First-principles data

α-Bi2Te3, 2D sheet, thickness of 2 layers by r2SCAN+D3(BJ) => ionization energy 5.26 eV; vs experiment: Bi2Te3 (R-3m): ionisation energy = 5.3 eV (photoemission threshold)
LaTeF (space group P4/nmm), (100) surface, 6.4 Å film by HSE06 hybrid DFT => ionization energy 4.51 eV
MoO2Br2, 2D sheet by HSEsol => ionization energy 7.81 eV
TiO2(B) (space group C2/m), (110) surface, 7.1 Å film by RPBE => ionization energy 7.10 eV; vs experiment: TiO2 (P42/mnm): ionisation energy = 8.2 eV ((110) face)
In2GaP2Sb (space group P3m1), (11-20) surface, 6.4 Å film by WC => ionization energy 5.06 eV
Cd2ZnSeTe2 (space group Imm2), (010) surface, 6.6 Å film by r2SCAN meta-GGA => ionization energy 5.40 eV
PbAs2O6(11-20) (space group P-31m), 7.5 Å thick layer by RPBE => ionization energy 7.16 eV
Cd3Se2S(100) (space group Imm2), 4.3 Å thick layer by r2SCAN meta-GGA => ionization energy 6.11 eV
beta-Si3N4(0001) (space group P63/m), 7.3 Å thick layer by DFT (PBEsol) => ionization energy 5.82 eV
Sc2InN3, (001)-oriented film, ≈10-Å-thick layer, film plane {110} in the underlying cubic frame, outermost Sc exchanged for Y by DFT (PBEsol) => ionization energy 2.88 eV
SnSe2(001) (space group Fd-3m), 5.5 Å thick layer by HSE06@PBE => ionization energy 6.12 eV
zircon-type LuPO4(110), 4.8 Å thick layer by r2SCAN meta-GGA => ionization energy 7.81 eV
Cs2O(11-20) (space group R-3m), 10.7 Å thick layer by DFT-LDA => ionization energy 2.04 eV
Sb2Se2Te (space group R-3m), 2D sheet, thickness of 2 layers by PBE+D4 => ionization energy 5.07 eV
Cs3BrI2 (space group Cmmm), (100) surface, 6.3 Å film by PBE0@PBE => ionization energy 5.94 eV
ordered Hf0.5Ti0.5S2 (space group P2/m), 2D sheet, thickness of 2 layers by r2SCAN meta-GGA => ionization energy 6.38 eV
Ga3As2Sb(010) (space group Cc), 10.7 Å thick layer by BLYP => ionization energy 4.34 eV
SrCaTi2O6 (space group I-42m), (100) surface, 5.4 Å film by DFT (PBE) => ionization energy 5.67 eV
Sb2Se3 (space group Pnma), sheet, 1 layer by PBE+rVV10L => ionization energy 5.19 eV; vs experiment: Sb2Se3 (orthorhombic, Pbnm setting, Pnma): ionisation energy = 5.13 eV ((100) face, XPS valence band edge and secondary electron cut-off)
Hg3AsSe3SI (space group P63mc), 2D sheet, number of layers: 1 by PBE+D3(BJ) (remark: doubtful) => ionization energy 5.70 eV
In3AsSb2(11-20) (space group P3m1), 6.8 Å thick layer by DFT (PBEsol) => ionization energy 4.72 eV
InGaNSb (space group R3m), (11-20) surface, 7.7 Å film by vdW-DF-C09 => ionization energy 4.39 eV
ZrGeO4 (space group I41/a), (001) surface, 5.3 Å film by DFT (PBEsol) => ionization energy 7.44 eV
Li2GaAlO4 (space group C2/m), (010) surface, 5.7 Å film by PBE+D3(BJ) => ionization energy 6.13 eV
SnGeSi(001) (space group C2/m), 16.0 Å thick hydrogen-passivated film by HSE06 hybrid DFT => ionization energy 4.92 eV
ordered Sn0.5Si0.5O2(010) (space group Cmmm), 12.9 Å thick layer by PW91 => ionization energy 7.19 eV
Rb3Bi, (0001)-oriented film, thickness ≈ 12 Å by WC => ionization energy 2.16 eV
BP (space group P63/mmc), 2D sheet, thickness of 2 layers by DFT-LDA => ionization energy 5.39 eV
LiLa2TaO6(010) (space group P21/c), 8.6 Å thick layer by DFT (PBEsol) => ionization energy 5.49 eV
Li9Bi2Sb (space group Immm), (001) surface, 21.0 Å film by BLYP => ionization energy 3.67 eV
ordered Hf0.5Zr0.5O2(010) (space group Pc), 15.9 Å thick layer by DFT (PBE) => ionization energy 7.21 eV
Cs2Se (space group Pnma), (001) surface, 21.4 Å film by DFT (PBEsol) => ionization energy 2.91 eV